First-principles data

AlCuTe2 (R3m, no. 160); DFT-HSE06; volume per atom 27.8 Å^3/atom
AlZn8 (I4/mmm, no. 139); DFT-PBEsol; volume per atom 14.4 Å^3/atom
NiCoIr2 (C2/m, no. 12); MACE-MPA-0 (machine-learned potential); volume per atom 13.0 Å^3/atom
CaAu2GeSe2Te2 (C2, no. 5); DFT-r2SCAN (remark: doubtful: the cells may differ in a second way, such as a distortion that only some of them made, so their differences needn't come from the stated change); volume per atom 30.2 Å^3/atom
Rb2TeBr4 (I4/mmm, no. 139); DFT-r2SCAN; volume per atom 39.6 Å^3/atom
W3Ti (P4/nmm, no. 129); PET-MAD-S 1.6 (machine-learned potential); volume per atom 16.2 Å^3/atom
NiHfP (P-6m2, no. 187), +2.4% (0001) biaxial strain; PET-OMAD-S (machine-learned potential); volume per atom 14.5 Å^3/atom
AlPt (Pmmn, no. 59); HSE12s; volume per atom 14.7 Å^3/atom
LuOBr (P4/nmm, no. 129); SevenNet-l3i5+D3(BJ) (machine-learned potential); volume per atom 19.5 Å^3/atom; vs experiment: volume 19.73 Å³/atom (293 K, diffraction)
Pb5Sn3Rh4 (P-43m, no. 215), -1.2% [110] uniaxial strain; AM05; volume per atom 22.6 Å^3/atom
WVNbTi (F-43m, no. 216); PET-OMAD-S (machine-learned potential); volume per atom 15.5 Å^3/atom
TiCoSb (P4/nmm); SevenNet-l3i5 (machine-learned potential); volume per atom 17.0 Å^3/atom
Mo2HfTi2 (R-3m, no. 166); r2SCAN+SOC; volume per atom 17.2 Å^3/atom
NbTaSc2Se8 (C2, no. 5); DFT-PBEsol; volume per atom 22.2 Å^3/atom
β-MoGe2; DFT (LDA); volume per atom 14.5 Å^3/atom; vs experiment: MoGe2 (Pnma): volume 15.65 Å³/atom (diffraction)
PbPtAsO6 (P312, no. 149); r2SCAN+rVV10; volume per atom 12.4 Å^3/atom
PoAlGaS4 (I-4, no. 82); r2SCAN+D4; volume per atom 24.0 Å^3/atom
AuKS (Pnma, no. 62); DFT-HSE06; volume per atom 32.6 Å^3/atom; vs experiment: AuKS (Cmcm): volume 26.89 Å³/atom (diffraction)
WTa2HfO10 (P4mm, no. 99); r2SCAN+SOC; volume per atom 14.3 Å^3/atom
MnBaGe (P4/nmm, no. 129); r2SCAN+rVV10 (remark: doubtful: this method may have relaxed the cell to another structure than the given one); volume per atom 31.2 Å^3/atom; vs experiment: volume 26.93 Å³/atom (diffraction)
TiCrAs2 (P-3m1, no. 164); DFT-HSE06; volume per atom 17.1 Å^3/atom
La4Se3SCl4 (Pm); DFT-r2SCAN; volume per atom 25.1 Å^3/atom
Cs2TeF4Cl2 (I4/mmm, no. 139); optB88-vdW; volume per atom 29.6 Å^3/atom
InSbGeTe4 (R3m, no. 160); r2SCAN+rVV10; volume per atom 30.3 Å^3/atom